Calculated properties

Crystal & Symmetry & Case & Method & Remark & Result & experiment \\
\hline
Ag₃CuCl₄ & I4̄2m & biaxially strained by +2.4% in the (100) plane & DFT-HSE06 & - & lowest optical phonon at the zone centre (negative if imaginary) 27.21 cm⁻¹ & - \\
WAg₅ & R32 & - & DFT-PBEsol & - & elastic constant C44 27.22 GPa; Poisson's ratio (Hill average) 0.371; longitudinal speed of sound in a polycrystal 4.134 km/s; transverse speed of sound in a polycrystal 1.869 km/s; elastic Debye temperature 247.2 K & - \\
SrCa₂PbSe₄ & P2/m & - & PET-MAD-S 1.6 (machine-learned potential) & - & bulk modulus 49 GPa & - \\
AlBN₂ & Cm & biaxially strained by +1% in the (010) plane & SCAN+rVV10 & - & calculated band gap 2.60 eV & - \\
KLuSe2 & P-3m1 & +1% biaxial strain in the (10-10) plane & DFT-PBEsol & - & calculated band gap 1.81 eV & - \\
GeAl2ZrO6 & P-3m1 & - & DFT-r2SCAN & - & volume 11.4 Å³ per atom & - \\
CaLaZnIn & F-43m & - & MACE-MPA-0 (machine-learned potential) & - & volume 27.8 Å³ per atom & - \\
monoclinic HfO₂ & - & uniaxial strain ∥ [001]: +3%, transverse dimensions constant & G0W0+BSE & - & refractive index at 589 nm with excitons 2.169 & HfO2 (monoclinic, P21/c): refractive index = 1.88 (film, at 630 nm, sputtered 120 min, 410 nm thick, spectrophotometry) \\
ordered LaW₂Si₁.₅Ge₀.₅C & I4mm & - & DFT-r2SCAN & - & density 10.00 g/cm³; mean distance to the nearest neighbour 2.338 Å; lattice constant a 5.986 Å; lattice constant c 11.07 Å; mean distance from Si to its 5 nearest neighbours 2.570 Å; mean distance from Ge to its 5 nearest neighbours 2.626 Å & - \\
Ga2S3 & R-3c & - & SevenNet-0 (machine-learned potential) & - & volume 19.0 Å³ per atom & Ga2S3 (Cc): volume = 21.34 Å³/atom (294 K, diffraction) \\
GeSi8C & R3m & at 16 GPa & DFT-r2SCAN & - & density of states within about 0.2 eV of the Fermi level 0.078 states/eV per atom & - \\
K₃Nb₂BiO₉ & P3̄m1 & - & DFT-r2SCAN & - & formation energy -2.26 eV per atom & - \\
NbNiSi & P4/nmm & - & DFT-HSE06 & doubtful: it includes the strain energy of another functional's geometry & formation energy -0.75 eV per atom & - \\
ordered In₀.₂₅Al₀.₇₅P₀.₅Sb₀.₅ & R3m & biaxially strained by +1.5% in the (0001) plane & r²SCAN+D4+SOC & - & volume 26.4 Å³ per atom & - \\
MoRh₂ & P6₃/mmc & - & DFT-PBEsol & - & density of states within about 0.2 eV of the Fermi level 1.014 states/eV per atom; shear modulus (Hill average) 84.31 GPa; Young's modulus (Hill average) 230.3 GPa; elastic constant C11 467.8 GPa; elastic constant C12 263.5 GPa; elastic constant C13 162.2 GPa & - \\
TiTa₅ & C2/m & - & RPA@r²SCAN & - & formation energy 0.05 eV per atom & - \\
CoNiZn₂ & P4/mmm & - & DFT (LDA) & - & net magnetic moment 0.21 μB per atom & - \\
RbNa2CuO2 & Pnnm & - & MACE-MPA-0 (machine-learned potential) & - & volume 18.6 Å³ per atom & - \\
Ca₃BiBrCl₂ & P4/mmm & - & r²SCAN+D4 & - & mean electronic relative permittivity 4.452; long-wavelength refractive index (mean over directions) 2.110; birefringence (extraordinary less ordinary index) -0.051 & - \\
BaNiPF & P4/nmm & - & r²SCAN+rVV10 & - & formation energy -2.12 eV per atom & - \\
chalcopyrite ZnGeP₂ & - & - & DFT-r2SCAN & - & lattice constant a 5.444 Å; lattice constant c 10.72 Å; density 4.178 g/cm³; mean distance to the nearest neighbour 2.339 Å & a = 5.465, c = 10.771 Å (chalcopyrite, 298 K), density = 4.17 g/cm³ (chalcopyrite) \\
CsRbSbF₅ & Amm2 & - & DFT (LDA) & doubtful & hole mass (harmonic mean over directions) 8.123 m_e & - \\
TaIrCuAl & F4̄3m & - & SCAN & - & volume 14.2 Å³ per atom & - \\
Ta3Ru4Cu & Pmmm & - & DFT-PBEsol & - & calculated band gap 0.00 eV & - \\